DFT (r2SCAN) predicts that Hf<sub>4</sub>S in P2/c has a V/N of 21 Å^3/atom.
DFT (r2SCAN) predicts that La<sub>2</sub>Dy<sub>3</sub>Ge<sub>4</sub> in P2<sub>1</sub>/c has a V/N of 26 Å^3/atom.
DFT (r2SCAN) predicts that V<sub>5</sub>Se<sub>2</sub>S<sub>6</sub> in C2/m has a V/N of 18 Å^3/atom.
r2SCAN+rVV10 gives HfTa<sub>4</sub>As<sub>5</sub> in I4<sub>1</sub>md a V/N of 18 Å^3/atom.
r2SCANh predicts that ZnMoN<sub>2</sub> in P6<sub>3</sub>/mmc has a V/N of 10 Å^3/atom.
DFT (r2SCAN) predicts that MgHfAlB<sub>6</sub> in P6mm has a V/N of 9 Å^3/atom.
r2SCAN+rVV10 gives Zn<sub>5</sub>OS<sub>4</sub> in I-4 a V/N of 18 Å^3/atom.
DFT (r2SCAN) predicts that Hg<sub>3</sub>ZnS<sub>4</sub> in I-42m has a V/N of 24 Å^3/atom.
DFT (r2SCAN) predicts that SrMg<sub>2</sub>Pd<sub>2</sub> in I4/mmm has a V/N of 22 Å^3/atom.
vdW-DF-cx gives In<sub>2</sub>MoS<sub>2</sub> in P6<sub>3</sub>/mmc a V/N of 21 Å^3/atom.
DFT (r2SCAN) gives MgZnTe2 in I-42d a V/N of 31 Å^3/atom.
DFT (r2SCAN) gives AuO in C2/c a V/N of 16 Å^3/atom.
DFT (r2SCAN) predicts that 1T-LiTiS2 in P-3m1 has a V/N of 16 Å^3/atom. Experimentally, it has a volume of 16.03 Å³/atom (diffraction).
r2SCAN+rVV10 gives rock-salt PbTe (spin polarization neglected) a V/N of 34 Å^3/atom. Experiment gives PbTe (Fm-3m) a volume of 33.61 Å³/atom (298 K, diffraction).
DFT (r2SCAN) gives CsTi<sub>6</sub>Ge<sub>2</sub>Si<sub>4</sub>Te<sub>6</sub> in Fmmm a V/N of 26 Å^3/atom.
r2SCAN+rVV10 gives Po<sub>3</sub>Se<sub>4</sub> in P3<sub>1</sub>21 a V/N of 30 Å^3/atom.